antifluorite Li2S (Fm-3m), +2.4% biaxial strain in the (111) plane, other dimensions held
functional: GLLB-SC
CBM effective mass: 0.43 m₀

Li3Al2 (R-3m)
functional: revPBE
calculated band-gap energy: 0.0 eV

NaBiSe2 (R-3m), on the lattice of NaInSe2
functional: rSCAN
calculated minimum direct band gap: 1.742 eV

A15 Mo3Al
functional: r2SCAN
cell volume per atom: 15 Å^3/atom

cubic RuSe2, at 3 GPa
functional: PBEsol
cell volume per atom: 17 Å^3/atom
measured: RuSe2 (Pa-3) at ambient pressure: volume = 17.41 Å³/atom (diffraction)

cooperite (PtS), at 5 GPa
functional: PET-OMAD-S (machine-learned potential)
stiffness matrix element C44: 21.13 GPa
Poisson's ratio (Hill): 0.428
v_L (polycrystal): 4.125 km/s
transverse elastic wave velocity in the polycrystal: 1.464 km/s
Debye temperature Θ_D from the average sound velocity: 190.4 K

lutetium lead carbide Lu3PbC (Pm-3m)
functional: rev-vdW-DF2
DOS near E_F (about ±0.2 eV): 0.431 states/eV per atom

zinc-blende ZnO, -1.2% biaxial strain in the (001) plane
functional: Tersoff (force field)
cell volume per atom: 12 Å^3/atom
measured: unstrained ZnO (P63mc): volume = 11.90 Å³/atom (298 K, diffraction)

TiAgAl2 intermetallic (I-4m2)
functional: r2SCAN
lowest zone-center optical phonon frequency (negative if imaginary): 156.6 cm⁻¹

IrCuAl2 (P-6m2), on the lattice of AgCuAl2
functional: LDA
lowest zone-center optical phonon frequency (negative if imaginary): 66.28 cm⁻¹

omeiite (OsAs2) (Pnnm)
functional: PBEsol
cell volume per atom: 17 Å^3/atom
measured: volume = 16.66 Å³/atom (298 K, diffraction)

zinc telluride ZnTe (F-43m), +1% uniaxial strain along [111]
functional: vdW-DF-C09
hole effective mass m_h* harmonically averaged over directions: 0.184 m₀
total energy per atom referenced to zero strain: 0.711 meV/atom
axial stress under uniaxial loading (tensile positive): 0.728 GPa
measured: unstrained ZnTe (F-43m): hole mass = 0.68 m_e

zinc-blende CdTe (F-43m), -3% uniaxial strain along [111], other dimensions held
functional: GW (G0W0 from PBE)
calculated band-gap energy: 1.4 eV
measured: unstrained CdTe (F-43m): band gap = 1.45 eV (bulk)

InAl2PAs2 (P3m1), -0.75% uniaxial strain along [1-100]
functional: PBEsol
cell volume per atom: 24 Å^3/atom

lanthanum iridium silicide LaIrSi3 (I4mm), -2% biaxial strain in the (001) plane
functional: PBE
cell volume per atom: 18 Å^3/atom
measured: unstrained LaIrSi3 (I4mm): volume = 17.99 Å³/atom (diffraction)

Ga2AlBN4 (P-42m)
functional: r2SCAN+D4
CBM effective mass: 0.29 m₀